First-principles data

Crystal	Symmetry	Theory	Remark	Average volume per atom [Å^3/atom]	experiment
fluorite-type lanthanum dihydride	-	B3LYP	-	15.5	volume = 15.17 Å³/atom (diffraction)
orthorhombic HgCl2 (corrosive sublimate)	Pnma	LAK	-	28.1	volume = 27.37 Å³/atom (diffraction)
A15 Cr3Ir	-	HSE06+D3	-	13.6	volume = 12.85 Å³/atom (diffraction)
NaCrSi2O6	C2/c	r²SCAN+U, at 300 K with vibrations	-	10.6	volume = 10.50 Å³/atom (297 K, diffraction)
chalcopyrite cadmium germanium diarsenide	-	RPBE	-	27.2	-
cubic GdB6 (gadolinium hexaboride)	Pm-3m	r²SCANh	-	9.8	volume = 9.93 Å³/atom (diffraction)
monoclinic TaPt3	P2_1/m	HSE06+D3	-	14.9	volume = 15.35 Å³/atom (diffraction)
monoclinic GeP	C2/m	vdW-DF-cx	-	20.0	volume = 20.75 Å³/atom (90 K, diffraction)
orthorhombic Cs2Cd3Te4	Ibam	revTPSS	-	38.8	volume = 37.08 Å³/atom (diffraction)
monoclinic boron trisulfide	-	PBE0	-	25.0	volume = 20.04 Å³/atom (diffraction)
antifluorite K2Se	Fm-3m	LAK	-	37.5	volume = 37.69 Å³/atom (diffraction)
elpasolite caesium silver bismuth bromide	-	DFT-PBE	-	37.8	-
rhombohedral AsI3 (arsenous iodide)	R-3	r²SCAN+D3	-	38.9	volume = 40.19 Å³/atom (diffraction)
cubic Ba (elemental barium)	Im-3m	r²SCAN+D3	-	63.2	volume = 63.44 Å³/atom (300 K, diffraction)
cubic YbTe (ytterbium(II) telluride)	Fm-3m	r²SCAN-L	-	31.0	volume = 32.31 Å³/atom (diffraction)
spinel cadmium dichromium tetraoxide	-	B3LYP	-	11.7	volume = 11.34 Å³/atom (diffraction)
hexagonal K2ReH9 (potassium enneahydridorhenate)	P-62m	r²SCAN+D3	-	11.6	volume = 12.30 Å³/atom (diffraction)
pyrope (Mg3Al2Si3O12)	-	SCAN	-	9.3	volume = 9.40 Å³/atom (diffraction)
C15 HoPt2	-	revTPSS	-	18.1	volume = 18.23 Å³/atom (diffraction)
hcp hafnium metal	P6_3/mmc	r²SCANh	-	22.5	volume = 22.38 Å³/atom (diffraction)
monoclinic Pb2O3 (dilead trioxide)	P2_1/c	revTPSS	-	15.7	volume = 15.28 Å³/atom (diffraction)
L21 Ni2VGa	-	r²SCAN-L	-	12.0	volume = 12.23 Å³/atom (diffraction)
beta-iron(II) sulphate	-	PBE+D3	D3 may have made this false	11.9	volume = 11.81 Å³/atom (293 K, diffraction)
orthorhombic KNb3O8 (potassium triniobate)	Cmcm	DFT (r2SCAN)	-	15.1	volume = 14.91 Å³/atom (diffraction)
hexagonal Fe2(SeO3)3 (iron(III) selenite)	P6_3/m	HSE06+D3	D3 may have made this false	13.9	volume = 14.04 Å³/atom (293 K, diffraction)
Be4Si2O7(OH)2	Cmc21	r²SCAN0	-	8.8	volume = 8.94 Å³/atom (diffraction)
monoclinic CrF2 (chromous fluoride)	P2_1/c	LAK	-	13.2	volume = 12.96 Å³/atom (diffraction)
monoclinic BaSm2Ti4O12	Pm	revPBE+D3	-	12.2	-
Ba2YCu4O8	Cmmm	BLYP	-	14.5	volume = 13.49 Å³/atom (295 K, diffraction)
chalcopyrite AgGaS2	I-42d	DFT (r2SCAN)	-	21.5	volume = 21.30 Å³/atom (diffraction)
C15 LuRh2	Fd-3m	SCAN	-	16.7	volume = 16.58 Å³/atom (diffraction)
B20 manganese silicide	P2_13	PBE+D3	-	11.2	volume = 11.82 Å³/atom (diffraction)